{"formula": "Cu3In2AlO6", "sg": "C2/m, monoclinic", "case": "ε_biax = +4.5% in the (010) plane", "xc": "DFT-r2SCAN", "theoretical direct gap E_g,dir [eV]": 1.292}
{"formula": "elpasolite K2LiScF6", "sg": "Fm-3m", "case": "at 6 GPa", "xc": "DFT (LDA)", "theoretical direct gap E_g,dir [eV]": 7.260}
{"formula": "Pb3SSe2", "sg": "C2/m, monoclinic", "case": "ε_biax = +3.6% in the (001) plane", "xc": "AM05", "remark": "doubtful: the gap is so narrow that the bands may be crossed or inverted", "theoretical direct gap E_g,dir [eV]": 0.414}
{"formula": "CsLuC2O6", "sg": "C2/c, monoclinic", "case": "uniaxial [100] strain of +1%", "xc": "DFT-PBE", "theoretical direct gap E_g,dir [eV]": 4.503}
{"formula": "Sc2Te3", "case": "sheet", "xc": "DFT-PBE", "theoretical direct gap E_g,dir [eV]": 1.093}
{"formula": "CsSnCl3", "sg": "Pm-3m, cubic", "case": "cell parameters taken from CsGeCl3", "experiment": "unstrained CsSnCl3 (cubic perovskite, Pm-3m): band gap = 2.83 eV (powder, 300 K, UV-visible diffuse reflectance)", "xc": "RPBE", "theoretical direct gap E_g,dir [eV]": 0.540}
{"formula": "ScInN2", "sg": "Pmn2_1, orthorhombic", "case": "uniaxial [001] strain of +1.6%", "xc": "B3PW91", "theoretical direct gap E_g,dir [eV]": 2.855}
{"formula": "InAlN2", "sg": "R-3m, rhombohedral", "experiment": "Al0.5In0.5N (alloy, wurtzite, P63mc): optical gap = 2.56 eV (film, sputtered on sapphire, degenerate n-type 10^20-10^21 cm-3, Burstein-Moss shifted)", "xc": "HSE06@PBE", "theoretical direct gap E_g,dir [eV]": 3.187}
{"formula": "LuMgAlC2", "sg": "P-4m2", "case": "on the lattice of LuCdAlC2", "xc": "DFT-PBE", "theoretical direct gap E_g,dir [eV]": 1.085}
{"formula": "PbCaSb4O12", "sg": "P-31m, trigonal", "xc": "DFT-PBE", "theoretical direct gap E_g,dir [eV]": 2.218}
{"formula": "Si3Ge3N8", "sg": "Pm, monoclinic", "xc": "DFT-PBEsol", "theoretical direct gap E_g,dir [eV]": 3.297}
{"formula": "wurtzite GaN", "sg": "P63mc", "case": "+2% biaxial strain in the (0001) plane, other dimensions held", "experiment": "unstrained GaN (wurtzite, P63mc): band gap = 3.44 eV (300 K)", "xc": "GW (G₀W₀@PBE)", "theoretical direct gap E_g,dir [eV]": 2.431}
{"formula": "Cu2ClI", "sg": "P4mm", "xc": "GW (G₀W₀@PBEsol)", "theoretical direct gap E_g,dir [eV]": 1.819}
{"formula": "SrPbZrTiO6", "sg": "F-43m, cubic", "xc": "DFT-PBE", "theoretical direct gap E_g,dir [eV]": 2.456}
{"formula": "α-cristobalite GeO2", "sg": "P41212", "experiment": "GeO2 (rutile, P42/mnm): band gap = 4.68 eV", "xc": "r2SCAN+SOC", "theoretical direct gap E_g,dir [eV]": 4.201}
{"formula": "HfSnGe2O8", "sg": "I-4m2", "xc": "optB88-vdW", "theoretical direct gap E_g,dir [eV]": 2.064}
{"formula": "GaAl2BN4", "sg": "Pm, monoclinic", "case": "at p = 3 GPa", "xc": "DFT-r2SCAN", "theoretical direct gap E_g,dir [eV]": 3.984}
{"formula": "Lu2Si2O7", "sg": "Fd-3m, cubic", "case": "uniaxial ε_[110] = +1%, ε_⊥ = 0", "experiment": "unstrained Lu2Si2O7 (C2/m): optical gap = 7.15 eV (10 K, exciton peak in synchrotron VUV luminescence excitation)", "xc": "DFT-PBEsol", "theoretical direct gap E_g,dir [eV]": 5.198}
{"formula": "NaNbO3", "sg": "Amm2, orthorhombic", "case": "uniaxial [010] strain of -3%", "experiment": "unstrained NaNbO3 (Pbcm): smallest direct gap = 4.45 eV (295 K, spectroscopic ellipsometry)", "xc": "GW (G₀W₀@PBE)", "theoretical direct gap E_g,dir [eV]": 4.279}
{"formula": "RbAuSe", "sg": "Cmcm, orthorhombic", "case": "ε_biax = +1.6% in the (100) plane", "xc": "GW (G₀W₀@PBEsol)", "theoretical direct gap E_g,dir [eV]": 3.122}
{"formula": "K2CaH2Cl2", "sg": "P4/mmm", "xc": "GW (G₀W₀@PBE)", "theoretical direct gap E_g,dir [eV]": 6.574}
{"formula": "InScO3", "sg": "P3m1, trigonal", "xc": "DFT-PBE", "theoretical direct gap E_g,dir [eV]": 2.394}
{"formula": "Sc3In2N5", "sg": "I4/mmm, tetragonal", "case": "ε_biax = +0.5% in the (001) plane", "xc": "DFT-HSE06", "theoretical direct gap E_g,dir [eV]": 1.455}
{"formula": "SrCaHf2O6", "sg": "P4/mmm", "xc": "DFT-PBE", "theoretical direct gap E_g,dir [eV]": 3.849}